Within DFT-HSE06, Au2ZrSr (P4/mmm) (on the lattice of SrZrPt2) is found to have a N(E) within ~0.2 eV of EF of 0.642 states/eV per atom and an average vF of 4.920 10⁵ m/s.

In the lab, Fe (Im-3m) shows a Young's modulus of 211 GPa (electrolytic iron) and a Poisson's ratio of 0.29 (Armco iron). In the lab, Fe (bcc, Im-3m) shows a shear modulus of 81.6 GPa. Within PET-OMAD-S (machine-learned potential), elemental iron (Fe) (Fm-3m) is found to have a GH of 197.7 GPa, a Hill Young's modulus EH of 486.3 GPa, an elastic constant C11 of 493.4 GPa, an elastic constant C12 of 203.8 GPa, an elastic constant C44 of 243.5 GPa and a ν (Hill average) of 0.230.

Experimentally, unstrained BiScO3 (C2) has a volume of 13.73 Å³/atom (diffraction). Within PBE0, BiScO3 (Cc) (-3% biaxial strain in the (001) plane) is found to have a cell volume per atom of 13.2 Å³/atom.

GaPt2Zr2Sb (I-42d) (at 4 GPa) was studied in DFT-HSE06, where its theoretical bandgap energy equals 1.48 eV.

Experimentally, HfSiO4 (I41/amd) has a highest zone-centre phonon of 1018 cm⁻¹ (Raman spectroscopy). hafnium(IV) silicate (HfSiO4) (P4/nbm) was studied in DFT-PBEsol (remark: without LO-TO splitting), where its highest Γ-point phonon frequency equals 896 cm⁻¹.

SrBi2Al2O7 (R32) was studied in MS-PBEl, where its effective mass of electrons equals 0.92 m_0.

Within DFT-HSE06, FeVF6 (R-3) is found to have an elastic constant C44 of 49.29 GPa, a largest on-site spin moment of 4.279 μ_B, a ν (Hill average) of 0.000, an isotropic aggregate VP of 4.630 km/s, a polycrystalline shear wave velocity of 3.274 km/s and a Debye temperature from elastic constants of 444.5 K.

Al3GaIn2As6 (C222) (on the lattice of In2GaAl3Sb6) was studied in SOGGA11-X, where its theoretical bandgap energy equals 1.12 eV.

Within DFT-PBEsol, NbW3VC5 (P3m1) is found to have a cell volume per atom of 10.3 Å³/atom.

CuSiSO2 (Pmc2_1) (at 1 GPa) was studied in r2SCAN+rVV10 (remark: doubtful: the k-mesh, or the interpolation on it, may be too coarse), where its largest on-site spin moment equals 0.258 μ_B.

Within DD-RSH-CAM, In4P3As (P3m1) (+1.6% uniaxial strain along [0001]) is found to have a theoretical bandgap energy of 0.92 eV.

Within PBEsol+DMFT, Pb2RuNaO6 (R3) is found to have a maximum long-time d-shell magnetic moment in the paramagnetic phase of 0.940 μ_B, a largest instantaneous d-electron local moment of 1.841 μ_B and a quasiparticle mass enhancement 1/Z of 1.961.

As measured, VTe2 (C2/m) has a volume of 24.47 Å³/atom (diffraction). Within rVV10, vanadium(IV) telluride (VTe2) (P-3m1) is found to have a cell volume per atom of 26.6 Å³/atom.

MnPd8 (I4/mmm) was studied in rev-vdW-DF2, where its net magnetic moment μ equals 0.59 μB/atom.

SbNO (I2_12_12_1) was studied in DFT (LDA) (remark: doubtful: it relaxed to a cell whose proportions differ from the given one's by over 8%), where its cell volume per atom equals 19.0 Å³/atom.

Within SevenNet-0 (machine-learned potential), Co2RhLa (R-3m) is found to have a bulk elastic modulus of 104 GPa.